First-principles data

Crystal  Space group  Case  Functional  Result  expt.
In3Te  Im-3m  -  r2SCAN+rVV10  crystallographic density Dx 6.75 g/cm³; cohesion energy 2.70 eV atom⁻¹; Fermi-level density of states 0.621 per eV per atom  -
LaTe2S  Cmcm  -  PBEsol  B0 43 GPa  -
Pb4MgSe5  C2/m  temperature: 600, bands: hse06, carriers: holes, doping: 19  AMSET without the carriers' screening of phonons (r2SCAN's bands fitted to HSE06's, with spin-orbit coupling)  Seebeck coefficient calculated with AMSET at 600 K and a hole concentration of 10¹⁹ cm⁻³ 236 μV K⁻¹; (S²σ)_max for hole doping (AMSET, T = 600 K) 6.2 μW/(cm K²); AMSET best-axis power factor S²σ at optimal hole doping at 600 K 16.0 μW/(cm K²); p-type power factor anisotropy at 600 K (AMSET, best-axis peak over worst-axis value at the same doping) 6.1; dimensionless figure of merit at 600 K, optimized over hole concentration, for an assumed phonon thermal conductivity 0.32  -
chalcopyrite TlAgS2  -  -  r²SCAN  crystallographic density Dx 6.07 g/cm³; formation energy with respect to competing phases 7 meV atom⁻¹; cohesion energy 2.94 eV atom⁻¹  -
molybdite (MoO3)  -  -  a symmetry test for polarity (on r2SCAN+U's structure)  theoretical polarization switching field 0 MV/cm  -
Sc3SiB5  R32  compare: mixture  PBEsol against the same mixture relaxed again  ΔE vs. competing-phase mixture (PBEsol) 31 meV atom⁻¹  -
BSe  P63/mmc  -  HSE06+D3  enthalpy of formation -0.23 eV atom⁻¹  -
IrBe4Al  F-43m  -  r2SCAN+rVV10  crystallographic density Dx 7.53 g/cm³; formation energy with respect to competing phases -182 meV atom⁻¹; cohesion energy 5.10 eV atom⁻¹  -
Ir3Ga3P4  Im-3m  -  r²SCAN  modulus of elasticity in shear 99 GPa; Young's modulus of elasticity 251 GPa  -
Mg2AsI6Br  P-1  -  r2SCAN with independent particles and HSE06's gap, at long wavelengths  long-wavelength birefringence in the independent-particle approximation 0.131; independent-particle refractive index in the long-wavelength limit 1.93  -
LiPd3H4  Pbam  (0 2 1) surface plane  r²SCAN  WF 4.61 eV  -
HgZnGeS4  I-4  -  r²SCAN  enthalpy of formation -0.49 eV atom⁻¹  -
SiTe2  P6_3/mmc  -  vdW-DF3-opt2  enthalpy of formation 0.22 eV atom⁻¹  -
4H-SnS2  P63mc  -  HSE06+D3  theoretical band gap 2.00 eV  band gap = 2.22 eV (4-layer polytype, optical absorption)
BeGeN2  P-4m2  carriers: holes  full matrix elements in PBEsol, on HSE06's bands  hole mobility calculated with full matrix elements 150 cm2/V·s  -
SnGe2O6  P321  -  r²SCAN  largest eigenvalue of κ_lat (r2SCAN, phonon BTE, T = 300 K) 19.25 W m⁻¹ K⁻¹  -
Ca2GaON  P4/nmm  -  r²SCAN  magnetic moment per atom 0.00 μ_B/atom  -
AlTeBr  Pbca  -  G₀W₀@r2SCAN (with r2SCAN's spin-orbit coupling added)  theoretical G0W0+SOC direct band gap 4.66 eV; theoretical ΔEg (direct minus fundamental, SOC-corrected G0W0) 0.13 eV  -
Rb2HgZn2GeTe6  C2/c  -  Boltzmann equation in r2SCAN+rVV10  r2SCAN+vdW average phonon linewidth-to-frequency ratio at 300 K 17.7 %  -
Pb5Bi4Ge2Te13  P-1  -  r2SCAN+rVV10  cell volume per atom 34.2 Å³/atom  -
Y4ZrRuRhN  I4mm  -  r²SCAN  enthalpy of formation -0.75 eV atom⁻¹  -
ScTi(BO3)2  P2/c  -  HSE06  enthalpy of formation -3.00 eV atom⁻¹  -
defect chalcopyrite HgGa2Se4  -  -  r²SCAN  high-frequency dielectric constant ε∞ (r2SCAN) 7.60  -
CuB3SeS3  C2/m  temperature: 300  HSE06  κph at 300 K along the most thermally conductive direction, from the BTE at the HSE06 level 8.16 W m⁻¹ K⁻¹; isotropic average of κl at 300 K in the absence of isotopic disorder (HSE06 Boltzmann transport calculation) 5.06 W m⁻¹ K⁻¹; 4-phonon scattering normalised by total scattering for heat-transporting modes at 300 K (phonon Boltzmann equation, HSE06 hybrid DFT) 12.7 %; mean free path above which phonons carry half of the heat at 300 K (Boltzmann transport, HSE06) 22.7 nm; phonon thermal conductivity along a at 300 K from the BTE with HSE06 force constants 2.79 W m⁻¹ K⁻¹; κ_lat along the b axis at 300 K from the phonon Boltzmann equation in HSE06 8.16 W m⁻¹ K⁻¹  -
CuPd4O5  Ama2  temperature: 300  Boltzmann equation in PET-MAD, on a structure that the potential relaxed and DFT didn't  mean lattice thermal conductivity κL at 300 K (BTE, machine learning potential) 33.46 W m⁻¹ K⁻¹; lattice thermal conductivity (LTC) along the highest-LTC direction, MLFF-based BTE, 300 K 36.54 W m⁻¹ K⁻¹; phonon thermal conductivity κph in the direction where it is lowest, from the Boltzmann equation with an ML potential at 300 K 30.09 W m⁻¹ K⁻¹; lattice thermal conductivity anisotropy ratio κ_max/κ_min at 300 K (BTE, machine-learned potential) 1.21; average lattice thermal conductivity without isotope scattering at 300 K from the Boltzmann transport equation with a machine-learned interatomic potential 35.46 W m⁻¹ K⁻¹; mode-averaged relative phonon linewidth ⟨Γ/ω⟩ (MLFF + BTE, 300 K) 0.61 %  -
Na2TaNbO4  Pm  -  r²SCAN  modulus of elasticity in shear 92 GPa; Young's modulus of elasticity 226 GPa  -
SiC  Pnnm  (1 0 0) surface plane  r²SCAN  surface energy γ 3.21 J/m²  SiC (hexagonal, P63mc): mean surface energy = 3 J/m²
NaBiS2  R-3m  (10-17) surface plane  r²SCAN  surface energy γ 0.38 J/m²  -
Hf2C  R-3m  -  r2SCAN+D4, with independent particles  imaginary refractive index k of the film at 248 nm 1.84; film refractive index at 248 nm 2.29  -
AgInTeSe  Pmm2  temperature: 300  Boltzmann equation in PET-MAD, on a structure that the potential relaxed and DFT didn't  mean lattice thermal conductivity κL at 300 K (BTE, machine learning potential) 1.73 W m⁻¹ K⁻¹; lattice thermal conductivity (LTC) along the highest-LTC direction, MLFF-based BTE, 300 K 1.92 W m⁻¹ K⁻¹; phonon thermal conductivity κph in the direction where it is lowest, from the Boltzmann equation with an ML potential at 300 K 1.44 W m⁻¹ K⁻¹; lattice thermal conductivity anisotropy ratio κ_max/κ_min at 300 K (BTE, machine-learned potential) 1.34; average lattice thermal conductivity without isotope scattering at 300 K from the Boltzmann transport equation with a machine-learned interatomic potential 1.74 W m⁻¹ K⁻¹; mode-averaged relative phonon linewidth ⟨Γ/ω⟩ (MLFF + BTE, 300 K) 4.54 %  -
MgV2O6  C2/m  temperature: 300  Boltzmann equation in PET-MAD, on a structure that the potential relaxed and DFT didn't  mean lattice thermal conductivity κL at 300 K (BTE, machine learning potential) 4.46 W m⁻¹ K⁻¹; lattice thermal conductivity (LTC) along the highest-LTC direction, MLFF-based BTE, 300 K 6.19 W m⁻¹ K⁻¹; phonon thermal conductivity κph in the direction where it is lowest, from the Boltzmann equation with an ML potential at 300 K 3.04 W m⁻¹ K⁻¹; lattice thermal conductivity anisotropy ratio κ_max/κ_min at 300 K (BTE, machine-learned potential) 2.04; average lattice thermal conductivity without isotope scattering at 300 K from the Boltzmann transport equation with a machine-learned interatomic potential 4.47 W m⁻¹ K⁻¹; mode-averaged relative phonon linewidth ⟨Γ/ω⟩ (MLFF + BTE, 300 K) 3.88 %  -
GeTe2  I-42d  -  r²SCAN  crystallographic density Dx 5.04 g/cm³; formation energy with respect to competing phases 8 meV atom⁻¹; cohesion energy 2.84 eV atom⁻¹  -